When ordered HfNiSn0.75Ge0.25 (P-43m) is calculated with PBEsol, the compression modulus is 144 GPa.
When ordered Ga0.5Al0.5Sb (P-4m2) is calculated with PBEsol, the compression modulus is 53 GPa.
We ran PET-OMAD-S (machine-learned potential) on Ca2Pd2Ag (Immm) and found that its compression modulus is 70 GPa.
We ran PBEsol on AlBN2 (P3m1) (-2.4% biaxial strain in the (10-10) plane) and found that its compression modulus is 268 GPa.
When Ga2AlP2N (Cm) is calculated with PET-OMat-S+D3(BJ) (machine-learned potential), the compression modulus is 100 GPa.
When SrH2 (Fm-3m) is calculated with PBEsol, the compression modulus is 38 GPa. Experiment gives SrH2 (P63/mmc) a bulk modulus of 42.4 GPa (extrapolated to zero pressure from above about 7 GPa, at room temperature, by x-ray diffraction under compression, on a powder).
When AlNbCP (P3m1) is calculated with PBEsol, the compression modulus is 138 GPa.
We ran PBEsol on SnSi3 (P3m1) (+2% biaxial strain in the (0001) plane) and found that its compression modulus is 63 GPa.
We ran PET-OMAD-S (machine-learned potential) on HfTiN2 (P-6m2) and found that its compression modulus is 243 GPa.
When bromellite (BeO) is calculated with PBEsol, the compression modulus is 217 GPa. As measured, it has a bulk modulus of 224.4 GPa.
We ran PBE on YScP2O8 (I-4m2) and found that its compression modulus is 137 GPa.
We ran PET-OMAD-S (machine-learned potential) on ordered YSb0.25P0.75 (Pm-3m) and found that its compression modulus is 90 GPa.
When GaAl2N3 (P3m1) (-3% biaxial strain in the (0001) plane) is calculated with PBEsol, the compression modulus is 238 GPa.
We ran PBEsol on AlB2-type ScB2 and found that its compression modulus is 201 GPa. In the lab, ScB2 (P6/mmm) shows a bulk modulus of 196 GPa (powder, high-pressure X-ray diffraction).
We ran PBEsol on antifluorite Li2Te (at 4.5 GPa) and found that its compression modulus is 44 GPa.
We ran PBEsol on HfPtSi (F-43m) (-0.75% biaxial strain in the (111) plane) and found that its compression modulus is 181 GPa.
We ran PET-OMat-S (machine-learned potential) on WMoB (P3m1) and found that its compression modulus is 261 GPa.
When K2HgO2 (I4/mmm) is calculated with PBEsol, the compression modulus is 33 GPa.
When chalcopyrite LiGaTe2 (I-42d) is calculated with PBEsol, the compression modulus is 30 GPa.
We ran MACE-MPA-0 (machine-learned potential) on LaYCu2O4 (P2/m) and found that its compression modulus is 110 GPa.
When rock-salt AgI is calculated with PBEsol, the compression modulus is 47 GPa. As measured, it has a bulk modulus of 26 GPa (B1, 298 K, high-pressure phase, extrapolated to zero pressure, Birch-Murnaghan fit with K0' assumed 5.4, high-pressure X-ray diffraction).
When A15 V3Si (Pm-3n) is calculated with PBEsol, the compression modulus is 208 GPa. When it is measured, the bulk modulus is 176 GPa (300 K).
We ran PET-MAD-S 1.6 (machine-learned potential) on TiNbC (R3m) and found that its compression modulus is 163 GPa.
We ran PBEsol on Cr3Si-type Ti3Pt and found that its compression modulus is 173 GPa.